DFT results

formula  space group  case  theory  remark  theoretical band gap [eV]  experimental value
In3As2Sb  P63mc  -  HSE06 hybrid DFT  -  0.0  -
NiTe  R3m  -  PBEsol+DMFT  -  0.0  -
CsO₂Cl  C2/c  -  DD-r2SCANH  -  7.5  -
La₂C₂SO  Cm  -  RS-DDH+SOC  -  3.7  -
delafossite LaCuO₂  R3̄m  -  revPBE0  -  4.8  -
IrCu₃  I4/mmm  -  HSE06 hybrid DFT  -  0.0  -
NiAu₄Ag  P4/mmm  -  BEEF-vdW  -  0.0  -
MgZn₃Se₂STe  Cm  -  TPSSh  -  2.0  -
hcp In  P6₃/mmc  initial space group Cmcm  HSE06 hybrid DFT  -  0.0  In (I4/mmm): band gap 0 eV (a metal, no gap)
Ni₆InSb  P6̄m2  using the Pd₆InSb cell parameters  MS2  -  0.0  -
stibnite-type Bi₂S₃  -  -  HSE06+D3(BJ)  -  1.9  band gap 1.3 eV (orthorhombic)
ordered Ga₀.₇₅Al₀.₂₅N  I4̄2m  (001) biaxial strain, ε_∥ = +2.4%, ε_⊥ = 0  HSE06 hybrid DFT  -  3.2  Ga0.75Al0.25N (alloy): optical gap 4.2 eV (film, nanostructure, 10 K, approximate absorption edge, waveguide layer in GaN quantum dot heterostructure, photoluminescence excitation)
Cs2KZrOF5  I4mm  -  evGW0@PBEsol  -  7.8  -
Fr₂NaTlF₆  Fm3̄m  -  LDA+SOC  -  3.0  -
Ti₂VAu  P4₂/mmc  -  HSE06 hybrid DFT  -  0.0  -
Ba₂Rh₂Si₃Ge₃  C2  -1.5% [001] uniaxial strain  rSCAN  -  0.0  -
wurtsalt ZnZrN₂  -  (0001) biaxial strain, ε_∥ = +3%, ε_⊥ = 0  HSEsol  -  3.1  -
In₂NiCu  P4/mmm  -  HSE06 hybrid DFT  -  0.0  -
CdHg₂ZnTe₄  P3m1  -  GW (G₀W₀@HSE06)  -  0.8  -
LaSn₂Sb  P4/mmm  -  HSE12s  -  0.0  -
Ru4Hf3Si  Im-3m  -  HSE06 hybrid DFT  -  0.0  -
ordered Si₀.₅Ge₀.₅  Pnnm  -  r2SCAN meta-GGA  -  0.6  Si0.5Ge0.5 (alloy, amorphous): optical gap 1.43 eV (film, hydrogenated a-Si,Ge:H, about 50 at.% Ge, magnetron sputtered, Tauc plot)
Sc₂GeO₅  Cmc2₁  using the Sc₂SiO₅ cell parameters  HSE12  -  5.9  -
RuAlCl₆  R3̄m  -  r2SCAN+rVV10  not the ground state; doubtful: the run may have ended in a false, metastable or unconverged electronic or spin state  0.0  -
Ba₃SiSe₃SO  Cm  -  DFT (PBEsol)  -  2.5  -
Ti6Cd2Cu  Fmmm  -  LDA (VWN)  -  0.0  -
B5PAsSb3  R3m  -1.5% biaxial strain in the (10-10) plane  r2SCAN meta-GGA  -  0.5  -
Nb₂BAs  P6₃/mmc  -  r2SCAN+SOC  -  0.0  -
SrAg2Ga2  I4/mmm  -  WC  -  0.0  -
TaRhGe  F4̄3m  -  QSGW  -  1.6  -
C₂H₃AgClN  P2₁/m  external pressure of 6 GPa  DD-RSH-CAM  -  5.3  -
Sn2Ge2S3Te  Pm  -  r2SCAN+rVV10  -  0.5  -